Computed values

Zn3SeTe2 (P-3m1) / PBE / density of electronic states g(E) within roughly 0.2 eV on either side of the Fermi level 0.412 states/eV per atom
NiCu₂Al (#10), -0.5% biaxial strain parallel to (001) / PET-OMat-S (machine-learned potential) / strain energy 0.573 meV atom⁻¹ / average of the two in-plane principal stresses (tension taken as positive) -1.544 GPa
Na₂O (#225), +0.8% biaxial strain parallel to (110) / PBEsol / atomic volume 14 Å^3/atom [measured: unstrained Na2O (Fm-3m): volume = 14.25 Å³/atom (diffraction)]
Ni₂AlO₄ (#141) / PBE (remark: not the ground state) / net magnetic moment μ 0.0 Bohr magnetons per atom
Cu4OS (P-43m), +2% uniaxial strain along [111] / PBE / strain energy 0.259 meV atom⁻¹
YFe₃ (#166), +2% biaxial strain parallel to (0001) / r2SCAN / net magnetic moment μ 1.6 Bohr magnetons per atom [measured: unstrained YFe3 (R-3m): saturation moment per atom = 1.31 μB]
1T-TiTe2 (P-3m1), -1.2% uniaxial strain along [1-100] / LDA / atomic volume 25 Å^3/atom [measured: unstrained TiTe2 (P-3m1): volume = 26.76 Å³/atom (diffraction)]
CoNi₃O₆ (#6) / PBE+U / enthalpy of formation -0.9 eV atom⁻¹